ZnGaAlO4 in Imma, +2.4% biaxial strain in the (001) plane; GGA-PBE (remark: doubtful); hole mass (harmonic mean over directions): 1.460 m_e
cubic perovskite CaHfO3 in Pm-3m; GW (G0W0 from LDA); calculated smallest direct gap: 5.678 eV
CGeSiSn in R3m, #160; GGA-PBE; lattice constant a: 3.714 Å; lattice constant c: 38.09 Å; density: 5.067 g/cm³; mean distance to the nearest neighbour: 2.179 Å; shortest distance from Si to its first shell of neighbours: 1.918 Å; longest distance from Si to its first shell of neighbours: 2.417 Å
HfN3NbTa in Cm, #8; MACE-MPA-0 (machine-learned potential); volume: 11 Å³/atom
NbO5Ta in P2_1/m, #11, ε_biax = +1.6% in the (001) plane, all other strains zero; GGA-PBE; electron effective mass: 0.71 m_e
defect chalcopyrite Al2CdTe4 in I-4, #82, [100] axis strained uniaxially by -2%; MACE-MPA-0 (machine-learned potential); energy relative to the unstrained cell: 1.142 meV/atom; uniaxial stress, positive in tension: -0.533 GPa
BCu2KN2 in I4/mmm, #139; LDA; electron effective mass: 0.48 m_e
TiMo3 in Fm-3m; PET-OMat-S (machine-learned potential); volume: 16 Å³/atom
B5PSm in P4mm, #99, [001] axis strained uniaxially by +1.2%; GGA-PBE; magnetic moment: 0.8 μB/atom
Ta2NbC3 in P-6m2, -3% uniaxial strain along [0001], other dimensions held; r2SCAN+rVV10; density of states within about 0.4 eV of the Fermi level: 0.387 states/eV per atom
Ag2CoCu in Pmm2, #25; EAM (force field); lowest optical phonon at the zone centre (negative if imaginary): 83.69 cm⁻¹
W3CrO12 in P4/mmm, on the lattice of W3MoO12; GGA-PBE (remark: doubtful); density of states within about 0.4 eV of the Fermi level: 0.322 states/eV per atom
Mg2Lu in P63/mmc; MACE-MPA-0 (machine-learned potential) (remark: without LO-TO splitting); highest zone-center phonon: 214 cm-1
AgReO4 in I41/a; SevenNet-l3i5 (machine-learned potential); elastic constant C44: 2.98 GPa; Poisson's ratio (Hill average): 0.425; longitudinal speed of sound in a polycrystal: 2.163 km/s; transverse speed of sound in a polycrystal: 0.780 km/s; elastic Debye temperature: 106.5 K
Na2O2Pt in Immm, #71, ε_biax = +2.4% in the (001) plane, all other strains zero; LDA (remark: without LO-TO splitting); highest zone-center phonon: 555 cm-1
Al3Cu2 in P-3m1, #164, biaxially strained by +1.6% in the (0001) plane; LDA; volume: 15 Å³/atom
high quartz (silicon(IV) oxide), under 2.5 GPa; non-SCC DFTB (tight binding); volume: 13 Å³/atom [lab value: SiO2 (P6222) at ambient pressure: volume = 13.23 Å³/atom (diffraction)]
AgAlSSe in R3m, #160; PET-OMAD-S+D3(BJ) (machine-learned potential); lowest optical phonon at the zone centre (negative if imaginary): 38.76 cm⁻¹
GaInO3 in I4/mcm, #140, under 7.5 GPa; HSE06@PBE; calculated smallest direct gap: 1.954 eV [lab value: GaInO3 (β-Ga2O3 type, C2/m) at ambient pressure: band gap = 3.3 eV (approximate)]
ordered SnS0.5Se1.5 in P-6m2, #187; PBE+D3(BJ); lowest optical phonon at the zone centre (negative if imaginary): -44.38 cm⁻¹
Hf2S6Ti in P-3m1, #164; r²SCAN (remark: doubtful: it includes the strain energy of another functional's geometry); formation energy: -1.7 eV/atom
double perovskite strontium magnesium tungstate in I4/m, #87, [001] axis strained uniaxially by +1.6%; r²SCAN; calculated band gap: 3.3 eV [lab value: unstrained Sr2MgWO6 (I4/m): optical gap = 3.6 eV (onset of absorption, approximate)]
TlInV2O6 in R-3, R-3 order with 100% unlike pairs; GGA-PBEsol; density: 3.634 g/cm³; mean distance to the nearest neighbour: 1.771 Å; lattice constant c: 47.56 Å
O6Sc2SrTi in P4/mmm, #123; rigid-ion Morse (force field); lowest optical phonon at the zone centre (negative if imaginary): -262.4 cm⁻¹